Calculated properties

When tetragonal BaGa₂In₂ (No. 139) (+1.2% biaxial strain in the (110) plane) is calculated with PBEsol, the volume per atom is 26 Å3/atom.
When rhombohedral AlIrMo₃Ti₃ (No. 146) is calculated with HSE06, the calculated bandgap energy is 0.0 eV.
We ran r2SCAN on BaSrAgBi (F-43m) and found that its crystallographic density D_x is 6.453 g/cm3, its mean nearest-neighbor separation is 3.564 angstrom, its a-axis lattice constant is 8.231 angstrom and its ⟨d⟩ from the Sr site to its 8 NNs is 3.564 angstrom.
When trigonal As₂Pd₂Y (No. 164) is calculated with HISS+SOC, the volume per atom is 19 Å3/atom.
We ran LDA on Ba2LuAsO6 (Fm-3m) (remark: doubtful: it includes the strain energy of another functional's geometry) and found that its E_f is -3.0 eV/atom.
We ran r²SCAN+D3(BJ)-ATM on CaC2-type barium peroxide (+1.5% uniaxial strain along [001], other dimensions held) and found that its lowest q = 0 optical phonon frequency ν_opt (minus sign if imaginary) is 161.2 cm⁻¹, its average high-frequency dielectric constant is 3.337, its mean long-wavelength refractive index is 1.827 and its optical anisotropy Δn (n_e − n_o) is 0.053. Experiment gives unstrained BaO2 (I4/mmm) a refractive index of 1.775 (at 589 nm, middle principal value).
When monoclinic Ge₂N₂O (No. 9) is calculated with PBEsol, the volume per atom is 13 Å3/atom. Experimentally, Ge2N2O (Cmc21) has a volume of 13.68 Å³/atom (diffraction).
When In3B2AsSb4 (R3m) is calculated with r2SCAN, the crystallographic density D_x is 5.749 g/cm3, the mean nearest-neighbor separation is 2.452 angstrom, the a-axis lattice constant is 4.190 angstrom, the lattice constant c is 52.89 angstrom and the ⟨d⟩ from the B site to its 4 NNs is 2.429 angstrom.
When tetragonal Al₂Cu₃Zn (No. 123) is calculated with GAM, the E_f is -0.1 eV/atom.
We ran HSE06 on tetragonal FePPt (No. 129) and found that its E_f is -0.1 eV/atom.
When monoclinic Al₂AsGaInN₃ (No. 6) is calculated with PET-MAD-S 1.6 (machine-learned potential), the volume per atom is 14 Å3/atom.
When rhombohedral H₆Li₂MgZn (No. 146) is calculated with r²SCAN+D3(BJ), the static dielectric constant is 13.